HISS gives ordered Al<sub>0.5</sub>Ga<sub>0.5</sub>Co (Fm-3m, cubic) a theoretical band-gap energy of 0.00 eV. HSE12s predicts that ordered Mg<sub>0.4</sub>Zn<sub>0.6</sub>Te (I-4m2, tetragonal) (+1.5% uniaxial strain along [110], other dimensions held) has a theoretical band-gap energy of 2.45 eV. r2SCAN+SOC predicts that Mg<sub>2</sub>AgGaTe<sub>4</sub> (I-42m, tetragonal) (+1.5% uniaxial strain along [001]) has a theoretical band-gap energy of 1.53 eV. DFT (r2SCAN) gives Au3AsTe4 (I-42m) (on the lattice of Cu3AsTe4) a theoretical band-gap energy of 0.00 eV. optB88-vdW predicts that BaPdPbSi<sub>2</sub> (I4mm, tetragonal) has a theoretical band-gap energy of 0.00 eV. HISS predicts that CoSn (Cmcm) has a theoretical band-gap energy of 0.00 eV. When CoSn (P6/mmm) is measured, the band gap is 0 eV (metallic, no gap). DFT (r2SCAN) predicts that In2Ga3As5 (I-4m2) has a theoretical band-gap energy of 0.43 eV. Experiment gives Ga0.6In0.4As (alloy, F-43m) a band gap of 0.9 eV (polycrystal, direct, n-type, extrapolated to 0 K, optical absorption). hybrid DFT (HSE06) predicts that Sr<sub>2</sub>MgTe<sub>3</sub> (P-3m1, trigonal) has a theoretical band-gap energy of 2.44 eV. TASK predicts that ordered In<sub>0.2</sub>Al<sub>0.8</sub>P (Imm2, orthorhombic) (+2.25% shear strain between [100] and [001]) has a theoretical band-gap energy of 2.30 eV. hybrid DFT (HSE06) gives LaAuOS (Cmme, orthorhombic) a theoretical band-gap energy of 1.58 eV. optB88-vdW gives cubic CsGeBr3 (Pm-3m) a theoretical band-gap energy of 0.76 eV. DFT (r2SCAN) predicts that PdSbAs (Pmn2<sub>1</sub>, orthorhombic) (+1.6% biaxial strain in the (001) plane) has a theoretical band-gap energy of 0.00 eV. hybrid DFT (HSE06) gives CdZn4Se4Te (R3m) a theoretical band-gap energy of 0.66 eV. DFT (LDA) gives ordered Ge<sub>0.5</sub>Si<sub>0.5</sub>O<sub>2</sub> (I-4, tetragonal) (on the lattice of SnSiO4) a theoretical band-gap energy of 4.17 eV. hybrid DFT (HSE06) gives ordered Zn<sub>0.75</sub>Hg<sub>0.25</sub>S<sub>0.5</sub>Se<sub>0.5</sub> (R3m, rhombohedral) a theoretical band-gap energy of 1.71 eV. hybrid DFT (HSE06) predicts that SnPb4SeTe4 (C2/m) has a theoretical band-gap energy of 0.78 eV.